The (100) surface of rutile-type ZrO2 (P42/mnm) (7.4 Å film) was studied in PBE, where its E_vac − E_CBM equals 3.92 eV. When ZrO2 (phase not stated) is measured, the electron affinity is 2.4 eV.
An isolated sheet of AuHO2 (Pmn21) (5L) was studied in r2SCAN+rVV10 (remark: doubtful), where its E_vac − E_CBM equals 5.45 eV.
The (010) surface of HfMoO5 (Cm) (7.7 Å film) was studied in HSE06@PBE, where its E_vac − E_CBM equals 4.31 eV.
Within PBE, the (001) surface plane of titanium(IV) oxide(B) (6.3 Å thick film) is found to have an E_vac − E_CBM of 4.37 eV. In experiments on TiO2 (rutile, P42/mnm), the electron affinity is 4 eV (single crystal, vacuum-reduced n-type, derived using Au work function 4.9 eV, Au Schottky barrier height).
Within PBE+D3, the ordered Mg0.5Zn0.5O (110) surface (P4/mmm) (6.4 Å thick film) is found to have an E_vac − E_CBM of 2.98 eV.
Within LDA, an isolated sheet of α-molybdenum(IV) telluride (3L) is found to have an E_vac − E_CBM of 4.12 eV. As measured, MoTe2 (P63/mmc) has an electron affinity of 4.14 eV (film, 5.6 nm, UPS valence edge combined with the Tauc gap).
An isolated sheet of 1T-SnSSe (2L) was studied in LDA (remark: doubtful), where its E_vac − E_CBM equals 5.67 eV.
The (001) surface of ferruccite (NaBF4) (Cmcm) (3.4 Å film) was studied in PBE, where its E_vac − E_CBM equals 1.55 eV.
Within PBE, the (100) surface of BeZn4Se5 (I-4m2) (7.9 Å film) is found to have an E_vac − E_CBM of 3.70 eV.
Within r2SCAN+D3(BJ), an isolated sheet of Bi3SbTe6 (Cm) (2L) (remark: doubtful) is found to have an E_vac − E_CBM of 4.39 eV.
Within PBEsol, the lanthanum yttriate (10-10) surface (R32) (3.5 Å thick film) is found to have an E_vac − E_CBM of 1.73 eV.
the Sc2InN3 (10-10) surface (P-3m1) (14.0 Å thick film) was studied in PBEsol, where its E_vac − E_CBM equals 3.40 eV.